Simulation summary

Measurements on GaTe0.5Se0.5 (alloy, monoclinic, C2/m) find a band gap of 1.8 eV (nanostructure, photoluminescence).
Q: What does HSE06@PBE give for an atomically thin sheet of hexagonal ordered GaTe0.5Se0.5 (P6_3mc) (4 monolayers)?
A: The computed minimum direct band gap is 0.998 eV.

Task: estimate the PBE result for the point defect F_{O} (site 1 of 6) in monoclinic MgI2O6 (P2_1) (dopant: F, 4.17%).
Answer: lattice parameter along the a axis 5.553 angstrom, b 5.453 angstrom, c-axis lattice parameter 9.496 angstrom, average distance from the impurity site to its closest neighbour 1.979 angstrom and change in average atomic volume 1.386 %

Task: estimate the r2SCAN result for orthorhombic ordered In0.5Ga0.5P0.5As0.5 (Pmm2).
Answer: lattice parameter along the a axis 4.063 angstrom, b 4.088 angstrom and c-axis lattice parameter 5.821 angstrom

Q: What does LDA give for a (10-10)-oriented slab of niobium nitride (~8 Å thick, outermost Nb replaced by Ta)?
A: The workfunction is 4.2 eV.

Q: What does LDA give for a sheet of ZrPI (P3m1) (2 layers) (remark: doubtful)?
A: The electron affinity is 6.0 eV.

Q: What does PBEsol give for the point defect Ge_{As} in cubic sodium thioarsenate (I-43m) (1-in-4 replacement)?
A: The lattice parameter along the a axis is 6.976 angstrom, the mean dopant-site bond length (CN = 4) is 2.226 angstrom and the change in average atomic volume is -0.778 %.

Task: estimate the r2SCAN result for the point defect Cl_{N} in tetragonal Nb2Cr2CN (P4mm) (1-in-4 replacement).
Answer: DOS near EF (about ±0.4 eV) 0.477 states/eV per atom

Task: estimate the PBE result for tetragonal Cs2SnI4Cl2 (I4/mmm).
Answer: effective mass of electrons 0.40 m_e

Measurements on SnSe (orthorhombic (GeS-type, Pnma)) find an electron affinity of 4.03 eV ((100) face, photoemission plus optical absorption).
Task: estimate the LDA result for an atomically thin sheet of alpha-tin selenide (Pnma) (1L).
Answer: electron affinity 3.7 eV

Task: estimate the PBEsol result for the (100) surface of In2AlSb3 (I-4m2) (9.1 Å film).
Answer: average nearest-neighbor distance 2.739 angstrom, distance between the top and bottom atomic planes of the slab 7.443 angstrom and shortest nearest-neighbor distance 2.648 angstrom

Task: estimate the PBE result for hexagonal HfNbC2 (P-6m2).
Answer: compression modulus 263 GPa

Q: What does PBE give for rhombohedral ordered AlP0.2As0.8(11-20) surface (R3m) (6.0-Å-thick slab)?
A: The average nearest-neighbor distance is 2.431 angstrom, the distance between the top and bottom atomic planes of the slab is 4.522 angstrom and the shortest nearest-neighbor distance is 2.335 angstrom.

Task: estimate the rev-vdW-DF2 result for Cl substituting for S (next to 2 Pd and 1 Pt) in PtPdTe2S2 (Pm) (1 in 8).
Answer: substitution energy -0.1 eV

Task: estimate the MACE-MPA-0 (machine-learned potential) result for a neutral Li vacancy (site 1 of 3) in Li5SbO5 (C2/m) (44-atom cell, from the pure elements).
Answer: defect formation enthalpy ΔHf 3.2 eV

Task: estimate the PBE result for orthorhombic molybdenum nickel boride(010) surface (9.0-Å-thick slab).
Answer: workfunction 5.1 eV

Experiment gives BaZr0.5Ti0.5O3 (alloy, Pm-3m) a band gap of 3.3 eV (diffuse reflectance).
Task: estimate the PBE0 result for orthorhombic ordered BaZr0.5Ti0.5O3 (Amm2).
Answer: computed largest eigenvalue gap in the neighborhood of the Fermi level 5.086 eV and computed electronic gap between occupied and empty levels 5.086 eV

Task: estimate the PBEsol result for TiCo (Pm-3m).
Answer: net spin moment 0.3 μB/atom

Task: estimate the r2SCAN result for rhombohedral Ga2NAs(11-20) surface (R3m) (7.1-Å-thick slab) (remark: doubtful: it includes the strain energy of another functional's geometry).
Answer: surface energy σ 0.2 J/m²

Task: estimate the LDA result for a sheet of Ge2Bi2Se5 (P-3m1) (2 layers).
Answer: electron affinity 5.1 eV

When CuInS2 (chalcopyrite, I-42d) is measured, the electron affinity is 4.04 eV.
Q: What does PBEsol give for the (110) surface of chalcopyrite CuInS2 (I-42d) (7.8 Å film)?
A: The electron affinity is 4.4 eV.

Q: What does PBE give for orthorhombic BaZn2 (Imma)?
A: The ΔEf is -0.2 eV atom⁻¹.

Task: estimate the PBE result for a neutral As vacancy in Al2AsP (P-4m2) (32-atom cell).
Answer: cell spin magnetic moment 0.926 Bohr magnetons and max. atomic spin moment ms 0.040 Bohr magnetons

Task: estimate the MACE-MPA-0 (machine-learned potential) result for the point defect Cu_{Pd} (site 3 of 3) in tetragonal palladium(II) selenide (P4_2/m) (1-in-16 replacement).
Answer: substitution energy 0.6 eV

Q: What does HSE06@PBE give for monoclinic ordered Sn0.25Si0.75(100) surface (P2/m) (slab thickness 17.1 Å, H-passivated)?
A: The electron affinity is 3.7 eV.